Formula	Symmetry	Case	Functional	Remark	Result	experimental value
SnSi3Ge4	Pmm2	-1% biaxial strain in the (001) plane	PET-OMat-S (machine-learned potential)	-	volume 23.4 Å³ per atom	-
ordered Ba0.5Sr0.5NbO3	P4/mmm	-	DFT (PBEsol)	-	energy of formation -2.95 eV per atom	-
PbMgSe2	P-6m2	-	rVV10	-	volume 33.7 Å³ per atom	-
MgHgBi	F-43m	-	DFT (PBE)	-	energy of formation 0.01 eV per atom	-
Pt2Al3	P-3m1	at 4 GPa	DFT (PBE)	-	lattice constant a 4.205 Å; lattice constant c 5.190 Å; density 9.844 g/cm³; mean distance to the nearest neighbour 2.508 Å; shortest distance from Pt to its first shell of neighbours 2.490 Å; longest distance from Pt to its first shell of neighbours 2.980 Å	Pt2Al3 (Ni2Al3 type, P-3m1) at ambient pressure: a = 4.207, c = 5.173 Å (powder XRD with LaB6 standard); Pt2Al3 (phase not stated) at ambient pressure: density 9.862 g/cm³ (phase stable below 1794 K, X-ray)
ZnSeO4	P2/c	-	DFT (PBEsol)	doubtful: the gap is so narrow that the bands may be inverted	mean electron mass 0.19 electron masses	-
NaLaIrO4	I4mm	-	DFT (PBE)	-	volume 13.5 Å³ per atom	-
Ni4InGaAl2	Pmmm	-	PET-OMat-S (machine-learned potential)	-	shear modulus (Hill average) 50.18 GPa; Young's modulus (Hill average) 134.6 GPa	-
NaLaZr2O6	P4/mmm	at 4 GPa	DFT (r2SCAN)	-	computed band gap 3.78 eV	-
GeSi2N4	P21/m	+1.6% uniaxial strain along [001]	GFN1-xTB (tight binding)	-	mean electron mass 0.91 electron masses	-
GaTe	-	2D form, on the lattice of GaSe	PBE+D4	-	electron affinity 3.60 eV	-
Cs2YAsSe	P-6m2	-	DFT (PBEsol)	-	energy of formation -0.66 eV per atom	-
Cs2Ni3P2I2	Fmm2	+1% biaxial strain in the (100) plane	DFT (PBEsol)	-	volume 28.8 Å³ per atom	-
ordered ZnS0.2Se0.6Te0.2	Imm2	+1.6% biaxial strain in the (001) plane	DFT (PBE)	-	lowest optical phonon at the zone centre (negative if imaginary) 47.56 cm⁻¹	-
YGa2N3	Cmcm	-	hybrid DFT (HSE06)	-	computed band gap 1.73 eV	-
Y5Pb3	P63/mcm	+1% biaxial strain in the (10-10) plane	PET-OMAD-S (machine-learned potential)	-	energy relative to the unstrained cell 1.945 meV/atom; mean in-plane stress, positive in tension 1.081 GPa	-
ordered Mg0.5Cd0.5WO4	P2	on the lattice of MgZnW2O8	DFT (PBE)	-	computed smallest direct gap 3.218 eV	-
ordered PtPdGe0.5Si0.5	Cm	-	PET-MAD-S 1.6 (machine-learned potential)	doubtful; without LO-TO splitting	top optical phonon 351 cm⁻¹	-
trigonal In2S3	P-3m1	-	GW (G₀W₀@LDA)	-	computed smallest direct gap 1.810 eV	In2S3 (β, I41/amd): smallest direct gap 2.03 eV (300 K, optical)
AlGa2N3	P-3m1	on the lattice of AlSc2N3	DFT-LDA	-	computed smallest direct gap 1.366 eV	AlGa2N3 (alloy, P63mc): band gap 4.09 eV (film, photoluminescence peak)
ordered Sr0.5Ca0.5TaO3	Imm2	-3.6% biaxial strain in the (001) plane	DFT (r2SCAN)	-	lattice constant a 5.451 Å; lattice constant b 7.663 Å; lattice constant c 5.860 Å; density 7.947 g/cm³; mean distance to the nearest neighbour 2.095 Å; shortest distance from Sr to its first shell of neighbours 2.498 Å	-
CuCrO2	C2/m	+0.8% uniaxial strain along [001]	PET-OMat-S (machine-learned potential)	-	volume 11.5 Å³ per atom	unstrained CuCrO2 (R-3m): volume 10.91 Å³/atom (diffraction)
ordered MoS0.75Se1.25	P3m1	-0.8% biaxial strain in the (0001) plane	PBE+D3(BJ)	-	lattice constant a 3.203 Å; lattice constant c 25.05 Å; density 6.528 g/cm³; mean distance to the nearest neighbour 2.460 Å; shortest distance from Mo to its first shell of neighbours 2.402 Å; longest distance from Mo to its first shell of neighbours 2.522 Å	-
MgVAsO6	Cm	-	mBJ	-	computed band gap 2.94 eV	-
WAs2	C2/m	-	DFT (PBE)	-	mean distance from the W site to its 11 nearest neighbours 2.821 Å	-
BiSbTe3	C2/m	-	PBE+D3(BJ)	-	lattice constant a 15.42 Å; lattice constant b 4.283 Å; lattice constant c 9.634 Å; density 7.467 g/cm³; mean distance to the nearest neighbour 2.950 Å; β of the conventional cell 94.13 °	-
InNO4	P3121	-	MS2	doubtful	hole mass (harmonic mean over directions) 7.229 m_e	-
Si2CO6	C222	-	r²SCAN+D3(BJ)-ATM	-	energy of formation -2.25 eV per atom	-
Cd3HgZn2Se6	Cm	-	LAK	-	mean electron mass 0.11 electron masses	-
SnOSe	P213	-	SevenNet-l3i5 (machine-learned potential)	without LO-TO splitting	top optical phonon 364 cm⁻¹	-
ordered Si0.5Ge2.5N4	Pm	-	DFT (PBEsol)	doubtful	hole mass (harmonic mean over directions) 6.748 m_e	-
CdZn2S3	P3m1	-1.2% uniaxial strain along [1-100]	RPBE	-	computed band gap 1.58 eV	-